crystal & space group & system & functional & calculated E$_g$ (direct) [eV] & observed \\
\hline
ilmenite cadmium titanate & - & - & RPBE & 3.130 & CdTiO3 (R-3): band gap 4.03 eV (film, 174.85 nm, UV-Vis transmission) \\
ordered Sn$_{0.125}$Si$_{0.875}$C & Cm, #8 & -4.5% uniaxial strain along [001] & DFT (LDA) & 1.450 & - \\
cubic cadmium fluoride & - & +2.4% biaxial strain in the (111) plane & HSE06@PBE & 5.333 & unstrained CdF2 (Fm-3m): smallest direct gap 8.4 eV \\
In$_4$CdZnO$_8$ & F-43m, #216 & - & r2SCAN+D3(BJ) & 1.605 & - \\
B1 yttrium nitride & - & -0.8% uniaxial strain along [110] & DFT-r2SCAN & 0.957 & unstrained YN (Fm-3m): smallest direct gap 1.45 eV (powder, optical absorption edge) \\
zinc-blende cadmium oxide & - & - & DFT-HSE06 & 0.993 & CdO (Fm-3m): smallest direct gap 2.3 eV (approximate) \\
ordered Sc$_{0.8}$In$_{0.2}$N & R-3m, #166 & - & DFT-PBE & 1.381 & - \\
ordered In$_{0.5}$Ga$_{0.5}$P & P-4m2, #115 & on the lattice of InGaAs2 & DFT-r2SCAN & 0.678 & unstrained In0.5Ga0.5P (alloy, F-43m): band gap 1.85 eV (direct) \\
LaNbSe4 & I41/a & -3% biaxial strain in the (001) plane & optB88-vdW & 0.734 & - \\
AlIn$_5$N$_6$ & P3m1, #156 & - & B3LYP & 1.348 & - \\
SnNaN & P6$_3$mc, #186 & - & GW (G0W0@LDA) & 1.974 & - \\
Cd2PI & P3m1 & -1.6% biaxial strain in the (0001) plane & DFT-HSE06 & 0.669 & - \\
cubic strontium titanate & - & -2.4% biaxial strain in the (110) plane & DFT-PBEsol & 2.024 & unstrained SrTiO3 (cubic perovskite, Pm-3m): smallest direct gap 3.75 eV \\
orthorhombic germanium selenide & - & - & LDA+SOC & 0.789 & smallest direct gap 1.21 eV (orthorhombic layered, 300 K, photoreflectance) \\
SiGe & R-3m & - & GW (G0W0@PBE) & 1.081 & - \\
ZrGeSi$_2$O$_8$ & C2, #5 & - & DFT-PBE & 4.498 & - \\
CaSnO3 & Pm-3m & on the lattice of PbSnO3 & HSE06@PBE & 3.933 & - \\
In$_2$ScYN$_4$ & Cm, #8 & - & DFT-PBEsol & 1.216 & - \\
Zn$_3$GeO$_4$ & R3m, #160 & +1.5% biaxial strain in the (0001) plane, other dimensions held & LAK & 1.189 & - \\
InGa3Al4N8 & Cm & +1.5% uniaxial strain along [001], other dimensions held & DFT-r2SCAN & 2.463 & - \\
Ge$_2$SnSiO$_8$ & Immm, #71 & -2.4% biaxial strain in the (010) plane, other dimensions held & PBE0@PBE & 5.238 & - \\
rhombohedral indium oxide & - & +2.25% uniaxial strain along [11-20] & PBE0@PBE & 3.276 & unstrained In2O3 (Ia-3): band gap 2.6 eV \\
HgCd$_4$S$_2$Te$_3$ & Cm, #8 & - & rSCAN & 0.461 & - \\
wurtzite magnesium oxide & - & on the lattice of ZnO & DFT-r2SCAN & 4.344 & unstrained MgO (Fm-3m): band gap 7.77 eV \\
InB$_2$N$_3$ & R-3c, #167 & - & rev-vdW-DF2 & 2.176 & - \\
WHfO$_5$ & C2, #5 & - & HSE06@PBE & 4.302 & - \\
matlockite-type BaFI & P4/nmm, #129 & - & PBE+D3 & 3.893 & - \\
Al$_2$LuYO$_6$ & P-3m1, #164 & +2% biaxial strain in the (10-10) plane, other dimensions held & PBE0@PBE & 6.202 & - \\
AlBN2 & P-6m2 & at 0.5 GPa & MS2 & 2.721 & - \\
ZrTiMg$_2$O$_6$ & R3, #146 & - & DFT-PBE & 3.791 & - \\
ordered HfS$_{0.5}$Se$_{1.5}$ & P3m1, #156 & -0.5% biaxial strain in the (0001) plane & B3LYP & 2.350 & unstrained HfS0.5Se1.5 (alloy, P-3m1): band gap 1.35 eV (300 K, optical absorption edge) \\
InNaTe$_2$ & I4/mcm, #140 & - & HSE06+D3(BJ) & 1.525 & - \\